* B$_2$CsF$_7$ (No. 18): DFT (PBE) atomic volume 18.5 Å^3/atom
* GeMoSi (No. 107): r2SCAN meta-GGA E$_f$ -0.26 eV per atom
* AgBiCs$_2$ (No. 67): r2SCAN+rVV10 magnetic moment 0.00 μB/atom
* GaO (P63/mmc): r2SCAN+rVV10 bulk modulus B$_0$ 90 GPa
* GaP (No. 181): r2SCAN meta-GGA atomic volume 18.4 Å^3/atom [experiment: GaP (F-43m): volume = 20.24 Å³/atom (diffraction)]
* AcNaTl$_2$ (No. 225): r2SCAN+rVV10 bulk modulus B$_0$ 39 GPa
* PdSr$_2$ (No. 189): r2SCAN meta-GGA E$_f$ -0.40 eV per atom
* AsLiSr (No. 189): r2SCAN meta-GGA E$_f$ -1.18 eV per atom
* Cd3SbI3 (Amm2): HSE06 hybrid DFT calculated E$_g$ 1.48 eV
* ordered Rb$_{0.5}$K$_{0.5}$FeF$_3$ (No. 97): r2SCAN+U calculated lowest direct bandgap 3.46 eV
* O$_4$SSr (No. 88): HSE06 hybrid DFT calculated lowest direct bandgap 8.17 eV
* F$_2$O$_5$Th$_3$ (No. 166): r2SCAN meta-GGA calculated E$_g$ 4.59 eV
* F$_2$O$_2$S (No. 92): r2SCAN+D4 mass per unit volume 2.31 g/cc, decomposition energy ΔE$_d$ (compound minus competing phases) -81 meV/atom
* LiO$_2$Sb (No. 15): r2SCAN+rVV10 E$_f$ -1.72 eV per atom
* Li$_2$MnO$_4$V (No. 7): r2SCAN+U largest local moment 4.12 μB, saturation magnetization 0.00 T, FM stabilisation energy against the most favourable competing order -10.5 meV per magnetic atom
* BaO$_4$Zn (No. 122): DD-r2SCANH with spin-orbit coupling calculated E$_g$ 6.64 eV
* AlCs$_3$H$_4$I$_2$ (No. 5): r2SCAN meta-GGA E$_f$ -0.86 eV per atom
* FeNa$_2$O$_3$ (No. 36): r2SCAN meta-GGA mass per unit volume 2.98 g/cc, decomposition energy ΔE$_d$ (compound minus competing phases) 56 meV/atom, crystal binding energy relative to isolated atoms 4.18 eV per atom
* Co$_2$Fe$_2$Ga (No. 166): r2SCAN meta-GGA largest local moment 2.87 μB, saturation magnetization 1.74 T, absolute spin polarisation at the Fermi level 39 %, FM stabilisation energy against the most favourable competing order 155 meV per magnetic atom
* Cs4Sn3Br12 (R-3m): r2SCAN+rVV10 mass per unit volume 4.42 g/cc, decomposition energy ΔE$_d$ (compound minus competing phases) 20 meV/atom, crystal binding energy relative to isolated atoms 3.03 eV per atom
* Ag$_5$Fe$_3$O$_8$ (No. 166): r2SCAN+U E$_f$ -0.89 eV per atom
* HgSe (No. 75): r2SCAN meta-GGA atomic volume 43.4 Å^3/atom [experiment: HgSe (F-43m): volume = 27.98 Å³/atom (diffraction)]
* KLi6WO6 (R-3m): r2SCAN meta-GGA atomic volume 9.8 Å^3/atom
* Cl$_4$Rb$_2$V (No. 63): r2SCAN+rVV10 calculated lowest direct bandgap 2.69 eV
* Ir$_2$Mg$_5$Pt (No. 123): r2SCAN meta-GGA atomic volume 15.9 Å^3/atom
* B$_2$F$_2$FeO$_3$ (No. 8): r2SCAN+U magnetic moment 0.00 μB/atom
* CaFeMo2O8 (P2/c): r2SCAN+U atomic volume 11.8 Å^3/atom
* Al$_2$ClFO$_2$ (No. 11): r2SCAN meta-GGA magnetic moment 0.00 μB/atom
* ZrNbW (Imma): DFT (PBE) mass per unit volume 10.49 g/cc, decomposition energy ΔE$_d$ (compound minus competing phases) 30 meV/atom, crystal binding energy relative to isolated atoms 7.24 eV per atom, N(E$_F$) 1.06 per eV per atom
* BaPbTc2O6 (Fm-3m): r2SCAN meta-GGA magnetic moment 0.00 μB/atom
* KNaRbSb (No. 216): HSEsol calculated lowest direct bandgap 1.39 eV, mass per unit volume 3.35 g/cc, decomposition energy ΔE$_d$ (compound minus competing phases) 26 meV/atom
* CaC2-type C$_2$Y: r2SCAN meta-GGA E$_f$ -0.36 eV per atom [experiment: formation enthalpy = -105 kJ/mol (298 K, solid-state galvanic cell)]